| Formula | Space group | System | Theory | Remark | Result | expt. |
|---|---|---|---|---|---|---|
| MgZn3Se4 | P-4m2 | on the lattice of CdZn3Se4 | DFT (PBEsol) | - | stiffness matrix element C33 75.93 GPa; stiffness matrix element C44 31.50 GPa; ν (Hill average) 0.310; polycrystalline longitudinal elastic wave velocity vl 4.312 km s⁻¹; transverse elastic wave velocity in the polycrystal 2.260 km s⁻¹; Debye temperature from elastic constants 261.8 K | - |
| Ti2SSeTe2 | R3m | - | rVV10 | - | stiffness matrix element C33 45.88 GPa; stiffness matrix element C44 9.76 GPa; ν (Hill average) 0.278 | - |
| MgSc2SnO6 | R3 | - | DFT (PBEsol) | - | stiffness matrix element C33 238.4 GPa; stiffness matrix element C44 78.57 GPa; ν (Hill average) 0.297; polycrystalline longitudinal elastic wave velocity vl 7.531 km s⁻¹; transverse elastic wave velocity in the polycrystal 4.043 km s⁻¹; Debye temperature from elastic constants 595.9 K | - |
| FrRbNaSb | P-3m1 | - | r2SCAN meta-GGA | - | stiffness matrix element C33 12.10 GPa; stiffness matrix element C44 7.70 GPa; ν (Hill average) 0.244; polycrystalline longitudinal elastic wave velocity vl 2.239 km s⁻¹; transverse elastic wave velocity in the polycrystal 1.302 km s⁻¹; Debye temperature from elastic constants 120.6 K | - |
| LaNbO4 | I41/amd | - | DFT (PBEsol) | - | stiffness matrix element C33 256.8 GPa; stiffness matrix element C44 29.89 GPa; ν (Hill average) 0.364; polycrystalline longitudinal elastic wave velocity vl 5.683 km s⁻¹; transverse elastic wave velocity in the polycrystal 2.630 km s⁻¹; Debye temperature from elastic constants 348.8 K | - |
| VIr4Pd3 | I4/mmm | - | DFT (PBEsol) | - | stiffness matrix element C33 424.6 GPa; stiffness matrix element C44 169.3 GPa; ν (Hill average) 0.285; polycrystalline longitudinal elastic wave velocity vl 5.387 km s⁻¹; transverse elastic wave velocity in the polycrystal 2.952 km s⁻¹; Debye temperature from elastic constants 406.5 K | - |
| CsHF2 | P63/mmc | - | DFT (PBEsol) | - | stiffness matrix element C33 27.34 GPa; stiffness matrix element C44 0.90 GPa; ν (Hill average) 0.430 | - |
| ZrPd5Zn | P4/mmm | - | DFT (PBEsol) | doubtful | stiffness matrix element C33 199.2 GPa | - |
| Ir3Al3Si | R-3m | - | DFT (PBEsol) | - | stiffness matrix element C33 348.1 GPa; stiffness matrix element C44 72.89 GPa; ν (Hill average) 0.328; polycrystalline longitudinal elastic wave velocity vl 5.345 km s⁻¹; transverse elastic wave velocity in the polycrystal 2.701 km s⁻¹; Debye temperature from elastic constants 368.8 K | - |
| Ag2CuSiSe4 | I-42m | - | DFT (PBEsol) | - | stiffness matrix element C33 104.9 GPa; stiffness matrix element C44 14.86 GPa; ν (Hill average) 0.417; polycrystalline longitudinal elastic wave velocity vl 3.849 km s⁻¹; transverse elastic wave velocity in the polycrystal 1.451 km s⁻¹; Debye temperature from elastic constants 172.6 K | - |
| Ba2CoCuN | P4/mmm | - | r2SCAN meta-GGA | - | stiffness matrix element C33 243.4 GPa; stiffness matrix element C44 17.05 GPa; ν (Hill average) 0.288; polycrystalline longitudinal elastic wave velocity vl 4.126 km s⁻¹; transverse elastic wave velocity in the polycrystal 2.251 km s⁻¹; Debye temperature from elastic constants 263.2 K | - |
| Rh2Au | P-3m1 | - | r2SCAN meta-GGA | - | stiffness matrix element C33 335.9 GPa; stiffness matrix element C44 69.89 GPa; ν (Hill average) 0.329; polycrystalline longitudinal elastic wave velocity vl 4.762 km s⁻¹; transverse elastic wave velocity in the polycrystal 2.402 km s⁻¹; Debye temperature from elastic constants 324.8 K | - |
| Cd2InSbO6 | R3 | using the Mg2InSbO6 cell parameters | DFT (PBEsol) | - | stiffness matrix element C33 269.1 GPa; stiffness matrix element C44 76.48 GPa; ν (Hill average) 0.389; polycrystalline longitudinal elastic wave velocity vl 6.556 km s⁻¹; transverse elastic wave velocity in the polycrystal 2.796 km s⁻¹; Debye temperature from elastic constants 419.8 K | - |
| CO2 | P42/mnm | under 4 GPa | BEEF-vdW | - | stiffness matrix element C33 36.31 GPa; stiffness matrix element C44 13.37 GPa; ν (Hill average) 0.390 | CO2 (Pa-3) at ambient pressure: Poisson's ratio 0.26 (80 K) |
| NbCo3B2 | P6/mmm | - | DFT (PBEsol) | - | stiffness matrix element C33 464.2 GPa; stiffness matrix element C44 203.4 GPa; ν (Hill average) 0.252; polycrystalline longitudinal elastic wave velocity vl 7.951 km s⁻¹; transverse elastic wave velocity in the polycrystal 4.577 km s⁻¹; Debye temperature from elastic constants 711.3 K | - |
| Co2B3 | P63/mmc | - | r2SCAN meta-GGA | - | stiffness matrix element C33 627.5 GPa; stiffness matrix element C44 205.4 GPa; ν (Hill average) 0.321; polycrystalline longitudinal elastic wave velocity vl 8.226 km s⁻¹; transverse elastic wave velocity in the polycrystal 4.221 km s⁻¹; Debye temperature from elastic constants 705.6 K | - |
| Zr3TiC2Pb2 | P3m1 | - | r2SCAN meta-GGA | - | stiffness matrix element C33 223.4 GPa; stiffness matrix element C44 73.17 GPa; ν (Hill average) 0.244; polycrystalline longitudinal elastic wave velocity vl 5.084 km s⁻¹; transverse elastic wave velocity in the polycrystal 2.959 km s⁻¹; Debye temperature from elastic constants 373.6 K | - |
| CaInBr3 | R3m | using the CaInCl3 cell parameters | DFT (PBEsol) | - | stiffness matrix element C33 37.64 GPa; stiffness matrix element C44 18.59 GPa; ν (Hill average) 0.406; polycrystalline longitudinal elastic wave velocity vl 3.276 km s⁻¹; transverse elastic wave velocity in the polycrystal 1.305 km s⁻¹; Debye temperature from elastic constants 140.5 K | - |
| Ga3N2As | I-4m2 | - | r2SCAN meta-GGA | - | stiffness matrix element C33 172.5 GPa; stiffness matrix element C44 89.94 GPa; ν (Hill average) 0.277; empirical-model Hv 10.53 GPa; polycrystalline longitudinal elastic wave velocity vl 6.176 km s⁻¹; transverse elastic wave velocity in the polycrystal 3.428 km s⁻¹ | - |
| TaRu2Al5 | I4/mmm | - | DFT (PBEsol) | - | stiffness matrix element C33 207.7 GPa; stiffness matrix element C44 98.07 GPa; ν (Hill average) 0.254; polycrystalline longitudinal elastic wave velocity vl 6.010 km s⁻¹; transverse elastic wave velocity in the polycrystal 3.450 km s⁻¹; Debye temperature from elastic constants 465.3 K | - |
| CdHg5SSe5 | P3m1 | - | SOGGA11 | - | stiffness matrix element C33 64.90 GPa; stiffness matrix element C44 12.93 GPa; ν (Hill average) 0.305; polycrystalline longitudinal elastic wave velocity vl 2.871 km s⁻¹; transverse elastic wave velocity in the polycrystal 1.520 km s⁻¹; Debye temperature from elastic constants 159.6 K | - |
| W3TiC2Ge2 | P3m1 | - | r2SCAN meta-GGA | - | stiffness matrix element C33 322.4 GPa; stiffness matrix element C44 153.9 GPa; ν (Hill average) 0.311; polycrystalline longitudinal elastic wave velocity vl 5.413 km s⁻¹; transverse elastic wave velocity in the polycrystal 2.835 km s⁻¹; Debye temperature from elastic constants 398.8 K | - |
| Ru2CoAl4 | R-3m | - | DFT (PBEsol) | - | stiffness matrix element C33 275.4 GPa; stiffness matrix element C44 51.26 GPa; ν (Hill average) 0.327; polycrystalline longitudinal elastic wave velocity vl 6.389 km s⁻¹; transverse elastic wave velocity in the polycrystal 3.241 km s⁻¹; Debye temperature from elastic constants 448.3 K | - |
| Lu3O | P6322 | - | r2SCAN meta-GGA | - | stiffness matrix element C33 146.3 GPa; stiffness matrix element C44 51.08 GPa; ν (Hill average) 0.243; polycrystalline longitudinal elastic wave velocity vl 3.640 km s⁻¹; transverse elastic wave velocity in the polycrystal 2.120 km s⁻¹; Debye temperature from elastic constants 253.9 K | - |
| ScSF | P4/nmm | - | HSE06 hybrid DFT | - | stiffness matrix element C33 217.7 GPa; stiffness matrix element C44 53.24 GPa; ν (Hill average) 0.292; polycrystalline longitudinal elastic wave velocity vl 7.352 km s⁻¹; transverse elastic wave velocity in the polycrystal 3.984 km s⁻¹; Debye temperature from elastic constants 553.5 K | - |
| rhombohedral YOCl | - | - | HSE06+D3 | - | stiffness matrix element C33 31.91 GPa; stiffness matrix element C44 5.00 GPa; ν (Hill average) 0.293 | - |
| Ga4C3 | R-3m | on the lattice of Al4C3 | r2SCAN meta-GGA | - | stiffness matrix element C33 417.8 GPa; stiffness matrix element C44 111.3 GPa; ν (Hill average) 0.256; polycrystalline longitudinal elastic wave velocity vl 7.615 km s⁻¹; transverse elastic wave velocity in the polycrystal 4.360 km s⁻¹; Debye temperature from elastic constants 640.2 K | - |
| AgZrPd2 | P63/mmc | - | DFT (PBEsol) | - | stiffness matrix element C33 242.6 GPa; stiffness matrix element C44 28.06 GPa; ν (Hill average) 0.388; polycrystalline longitudinal elastic wave velocity vl 4.609 km s⁻¹; transverse elastic wave velocity in the polycrystal 1.975 km s⁻¹; Debye temperature from elastic constants 256.1 K | - |
| Sc2Rh4ZnGe | R-3m | - | DFT (PBEsol) | - | stiffness matrix element C33 309.9 GPa; stiffness matrix element C44 79.14 GPa; ν (Hill average) 0.302; polycrystalline longitudinal elastic wave velocity vl 5.685 km s⁻¹; transverse elastic wave velocity in the polycrystal 3.025 km s⁻¹; Debye temperature from elastic constants 412.9 K | - |
| CsClF6 | R-3m | - | AM05 | - | stiffness matrix element C33 24.91 GPa; stiffness matrix element C44 6.80 GPa; transverse elastic wave velocity in the polycrystal 1.366 km s⁻¹; Debye temperature from elastic constants 172.8 K | - |
| MgTlAlTe4 | I-4 | using the MgInAlTe4 cell parameters | r2SCAN meta-GGA | - | stiffness matrix element C33 39.45 GPa; stiffness matrix element C44 20.27 GPa; ν (Hill average) 0.271; polycrystalline longitudinal elastic wave velocity vl 2.985 km s⁻¹; transverse elastic wave velocity in the polycrystal 1.672 km s⁻¹; Debye temperature from elastic constants 170.6 K | - |
| LiIrSe2 | P-3m1 | under 4 GPa | r2SCAN meta-GGA | - | stiffness matrix element C33 91.12 GPa; stiffness matrix element C44 45.37 GPa; ν (Hill average) 0.264; polycrystalline longitudinal elastic wave velocity vl 4.213 km s⁻¹; transverse elastic wave velocity in the polycrystal 2.384 km s⁻¹; Debye temperature from elastic constants 305.9 K | - |